According to DFT (r2SCAN), Ti4CuAl [P4/mmm] (-1.5% biaxial strain in the (110) plane) has a cell parameter a of 2.923 Å, a unit cell dimension c of 11.06 Å, a volumetric mass density of 4.959 g cm⁻³, an average nearest-neighbor distance of 2.723 Å, a shortest Al–neighbor distance in the first coordination shell of 2.792 Å and a longest Al–neighbour distance in the first coordination sphere of 2.923 Å.

According to HSE12s, WMo3SSe7 [P3m1] has a calculated smallest direct gap of 0.993 eV.

At the rigid-ion Morse (force field) level, SrCu2O2 [#141] (remark: doubtful: it relaxed to a cell whose proportions differ from the given one's by over 8%) shows a volume of 13.7 Å³ per atom.

According to DFT (LDA), BiAsSe2Te [R-3m] (on the lattice of BiSbSe2Te) has a calculated electronic band gap of 0.34 eV.

According to MGGAC, Sr4N2HCl [#166] has a conduction-band effective mass of 0.82 m0.

At the DFT (r2SCAN) level, MgCoZn2O6 [R3] (at 5 GPa) shows a DOS near EF (about ±0.2 eV) of 0.333 states/eV per atom, a spin polarization near the Fermi level of -99.81 % and a highest spin moment of any atom of 1.080 μB.

At the MACE-MPA-0 (machine-learned potential) level, Ti5C4N [Immm] (+1.5% biaxial strain in the (010) plane) shows a volume of 10.3 Å³ per atom.

At the hybrid DFT (HSE06) level, Sr2MnWO6 [#14] (+0.8% isotropic strain within the (100) plane) (remark: not the ground state) shows a volume of 13.0 Å³ per atom. When unstrained Sr2MnWO6 (P21/c) is measured, the volume is 12.92 Å³/atom (diffraction).

At the LDA (VWN) level, CrPt12Zn3 [P4/mmm] (-1.5% biaxial strain in the (001) plane) shows a DOS near EF (about ±0.4 eV) of 0.834 states/eV per atom, a spin polarization near the Fermi level of 17.15 % and a highest spin moment of any atom of 2.152 μB.

At the MACE-MPA-0 (machine-learned potential) level, Cd4Sn2STe5 [P3m1] shows a ΔEf of -0.33 eV/atom.

According to DFT-PBEsol, Y2O [P-3m1] (on the lattice of Sc2O) has a DOS near EF (about ±0.2 eV) of 0.899 states/eV per atom, a mean Fermi velocity ⟨vF⟩ of 2.553 10⁵ m/s, a modulus of rigidity (Hill average) of 35.64 GPa, a Young's modulus (Voigt–Reuss–Hill average) of 100.5 GPa, a single-crystal elastic constant C11 of 299.6 GPa and a single-crystal elastic constant C12 of 125.0 GPa.

According to optPBE-vdW, CrPtNi6 [#123] has a DOS near EF (about ±0.4 eV) of 1.527 states/eV per atom and a highest spin moment of any atom of 1.319 μB.

According to r2SCAN+rVV10, WTe2 [P-6m2] (-1.5% biaxial strain in the (0001) plane) has a relative change in the (0001) interplanar spacing of 1.054 %.

At the vdW-DF-cx level, CSi5 [#155] (-1% isotropic strain within the (0001) plane) shows a calculated smallest direct gap of 0.806 eV.

At the DFT (r2SCAN) level, CaCuBi [#216] shows a ΔEf of -0.56 eV/atom.

According to PET-OMAD-S (machine-learned potential), Pd2ZrPb3 [#42] has a lowest optical phonon frequency at Γ (imaginary shown as negative) of 32.88 cm-1.

At the MACE-MPA-0 (machine-learned potential) level, Mg7CuO8 [#166] (at 5 GPa) shows a volume of 9.4 Å³ per atom.

According to SevenNet-0 (machine-learned potential), BaNa2GeSSe3 [#8] (+2% isotropic strain within the (001) plane) has a volume of 28.6 Å³ per atom.

According to SevenNet-l3i5 (machine-learned potential), Ga5N3P2 [#160] (+3% isotropic strain within the (0001) plane) has a volume of 15.7 Å³ per atom.

According to MEAM (force field), Ag7Cu [R-3m] (-1% biaxial strain in the (0001) plane) has a strain energy per atom of 2.058 meV per atom and an average in-plane stress (σxx + σyy)/2 (tensile > 0) of -2.074 GPa.

At the HSE06+D3 level, C26H18Se2 [P-1] shows a calculated smallest direct gap of 2.729 eV.

According to DFT-PBEsol, Zn2La3YO8 [#38] has a median energy of optical excitations of 7.619 eV.

According to DFT-PBEsol, V3As2 [P4/m] has a ΔEf of -0.52 eV/atom.

At the DFT-PBEsol level, Au6In5Bi [#155] (uniaxially strained by +1.5% along [1-100]) shows a DOS near EF (about ±0.4 eV) of 0.369 states/eV per atom, a strain energy per atom of 0.473 meV per atom and a σ (uniaxial, tension positive) of 0.525 GPa.

According to r2SCAN+rVV10, HfSiC2 [#25] has a DOS near EF (about ±0.2 eV) of 0.342 states/eV per atom.

At the DFT (LDA) level, SrPb3Ti4O12 [#38] (remark: doubtful: it includes the strain energy of another functional's geometry) shows a ΔEf of -2.91 eV/atom.

At the TPSSh level, ordered Cd0.625Hg0.375S [#156] (ordered P3m1 structure with 12% unlike-atom pairs) shows a threshold energy for strong absorption (10 per micrometer) of 2.719 eV, a R(589 nm) of 19.98 %, a refractive index n (λ = 589 nm) of 2.585, an imaginary refractive index (589 nm) of 0.265, a refractive index n (λ = 193 nm) of 2.277 and an imaginary refractive index (193 nm) of 1.120.

At the DFT-PBEsol level, TiNi2Si3 [#160] (at 1.5 GPa) shows a DOS near EF (about ±0.2 eV) of 0.295 states/eV per atom.

At the DFT-PBEsol level, ordered In0.5Al0.5P [#156] shows a lowest optical phonon frequency at Γ (imaginary shown as negative) of 44.37 cm-1, an average ε∞ of 9.424 and a long-wavelength refractive index n∞ averaged over polarisation directions of 3.070. Experimentally, In0.5Al0.5P (alloy, F-43m) has a refractive index of 2.9251 (film, at 1735.21 nm, spectroscopic ellipsometry at 1.735 µm).

According to AM05, Sn4Zn2S3Se3 [#12] (at 1.5 GPa) has a calculated electronic band gap of 0.00 eV.

According to hybrid DFT (HSE06), IrCoRhAl4 [Amm2] has a DOS near EF (about ±0.2 eV) of 0.275 states/eV per atom.

At the DFT-PBEsol level, CdZn3S2Se2 [#35] shows a speed of sound (shear waves, polycrystal) of 2.298 km/s and a Debye temperature (elastic) of 273.3 K.